Q: What does TASK give for NbW2MoS8 (space group Pmm2) (+2.4% shear strain between [001] and [100])?
A: The density of states within about 0.4 eV of the Fermi energy is 0.246 states/eV per atom.

Q: What does GGA-PBEsol give for La2Pd6In (space group P-3m1)?
A: The formation enthalpy is -0.7 eV atom⁻¹.

Q: What does HSE give for Sr2PI (space group R-3m) (on the lattice of Sr2AsI)?
A: The computed bandgap is 2.5 eV.

Q: What does GGA-PBEsol give for CoNi (space group R-3m)?
A: The V/N is 10 A^3/atom.

Q: What does DFT-LDA give for Cd3HgS3Se (space group P4/mmm)?
A: The formation enthalpy is -0.5 eV atom⁻¹.

Q: What does PET-OMat-S (machine-learned potential) give for Gd2CuO4 (space group I4/mmm)?
A: The V/N is 13 A^3/atom.
As measured, it has a volume of 12.75 Å³/atom (diffraction).

Task: estimate the HSE result for CsCuC2 (space group P4/mmm) (on the lattice of RbCuC2).
Answer: mean nearest-neighbour distance 1.908 angstrom and mean distance d_avg of the 8 nearest atoms from the Cs site 3.292 angstrom

Task: estimate the DFT-LDA result for HgBH5 (space group C2/c) (remark: doubtful: it includes the strain energy of another functional's geometry).
Answer: formation enthalpy 0.1 eV atom⁻¹

Q: What does r²SCAN give for SrCaCu4O4 (space group I-4m2) (+6.75% shear strain between [100] and [001])?
A: The reciprocal of the direction-averaged inverse hole effective mass is 0.849 m0, the E(ε) − E(0) is 5.345 meV/atom and the σ_shear is 1.875 GPa.

Task: estimate the MACE-MPA-0 (machine-learned potential) result for Y3Ni4Ge4 (space group Immm).
Answer: lowest ω_opt(Γ) (< 0 if imaginary) 62.18 cm-1

Task: estimate the DFT-LDA result for Ca2CrO4 (space group I4/mmm) (+4.5% shear strain between [110] and [001]).
Answer: net magnetization 0.3 μB per atom

Q: What does GGA-PBEsol give for ZrMn6GaSi5 (space group P-6m2)?
A: The C44 is 120.0 GPa, the largest local magnetic moment (spin contribution) is 1.622 μB, the Poisson's ratio (Voigt–Reuss–Hill average) is 0.208, the aggregate compressional wave velocity VP is 7.237 km s⁻¹, the transverse elastic wave velocity in the polycrystal is 4.396 km s⁻¹ and the Debye characteristic temperature from elastic data is 620.7 K.

Q: What does HISS give for Sc3Cu3SeS5 (space group P31m)?
A: The computed bandgap is 2.4 eV.

Task: estimate the r²SCAN result for C3H5N9 (space group P-1) (-1% biaxial strain in the (001) plane).
Answer: CBM effective mass 2.34 m0

Task: estimate the r²SCAN result for WCo4 (space group I4/m).
Answer: net magnetization 1.0 μB per atom

Task: estimate the PBEsol+DMFT result for Zr3VCN3 (space group P4/mmm) (on the lattice of Zr3HfCN3).
Answer: largest long-lived d-shell local moment in the paramagnetic state 2.369 μB and maximum equal-time d-shell moment 2.694 μB